Calculated properties

1. RuCs₂O₂Cl₄ [I4/mmm], (100) surface plane, slab thickness = 7.2 Å: PBEsol E_vac − E_CBM 4.91 eV
2. AgNaF₂ [R-3m], (100) surface plane, slab thickness = 13.6 Å: PBEsol E_vac − E_CBM 3.85 eV
3. Ag2HfCl6 [P-31m], sheet, 3 layers: LDA (remark: doubtful: the cell may not be fully relaxed) E_vac − E_CBM 4.77 eV
4. Cs2TiF6 [Fm-3m], (110) surface, 6.4 Å film: PBEsol E_vac − E_CBM 3.05 eV
5. ordered ZnS₀.₄Te₀.₆ [I-4m2], (100) surface plane, slab thickness = 6.2 Å: r²SCAN (remark: doubtful: the cells may differ in a second way, such as a distortion that only some of them made, so their differences needn't come from the stated change) E_vac − E_CBM 3.53 eV
6. ZrSe₂ [P6₃mc], nanosheet, N = 2 layers: TASK E_vac − E_CBM 4.84 eV [experimental value: ZrSe2 (P-3m1): electron affinity = 5.02 eV ((001) face, photoemission threshold minus known band gap)]
7. SrCO₃ [Ama2], (110) surface plane, slab thickness = 10.7 Å: HSE06 E_vac − E_CBM 1.07 eV
8. SrScAgSSe2 [Cmcm], (110) surface, 3.8 Å film: PBEsol E_vac − E_CBM 3.82 eV
9. BaGaSbF [P4/nmm], (100) surface, 9.6 Å film: r2SCAN+SOC E_vac − E_CBM 3.07 eV
10. Mo₃WSe₄Te₄ [Cm], nanosheet, layer number N = 1: HLE16 (remark: doubtful) E_vac − E_CBM 5.46 eV
11. PbCs₂SbH [P2₁/m], (010) surface plane, slab thickness = 11.6 Å: HISS E_vac − E_CBM 2.72 eV
12. MoCuO₄-III [P-1], (100) surface plane, slab thickness = 4.6 Å: HSEsol (remark: not the ground state; doubtful: this k-mesh is coarse for a metal) E_vac − E_CBM 4.11 eV
13. TaSr₂N₃ [C2/c], (001) surface plane, slab thickness = 18.7 Å: PBEsol E_vac − E_CBM 2.20 eV
14. SnPb₅S₆ [P2/m], (110) surface plane, slab thickness = 10.8 Å: HSE06 E_vac − E_CBM 3.80 eV
15. BiOsSe [P2₁/c], (010) surface plane, slab thickness = 16.0 Å: HISS E_vac − E_CBM 4.32 eV
16. full-Heusler AuBa₂Sb, (110) surface plane, slab thickness = 11.5 Å: r²SCAN E_vac − E_CBM 2.46 eV
17. MoReS4 [Pm], sheet, 1 layer: rVV10 E_vac − E_CBM 4.54 eV
18. monoclinic WNiO₄, (110) surface plane, slab thickness = 10.6 Å: SCAN+rVV10 (remark: not the ground state) E_vac − E_CBM 6.23 eV
19. La2ScTiO6 [P21/c], (010) surface, 11.3 Å film: HSE06 E_vac − E_CBM 1.68 eV
20. AuLiC₂ [P-6m2], (11-20) surface plane, slab thickness = 5.6 Å: LDA E_vac − E_CBM 4.38 eV
21. ordered MgS₀.₂Se₀.₈ [Immm], (010) surface plane, slab thickness = 10.8 Å: HSE06 E_vac − E_CBM 2.86 eV
22. AgRaSF [P4/nmm], (100) surface plane, slab thickness = 8.6 Å: r²SCAN E_vac − E_CBM 2.22 eV
23. In₄CdAs₄Se [R3m], (11-20) surface plane, slab thickness = 6.5 Å: PBEsol E_vac − E_CBM 4.49 eV
24. rhombohedral CrCl₃ [R-3], nanosheet, layer number N = 1: HSE06 E_vac − E_CBM 4.46 eV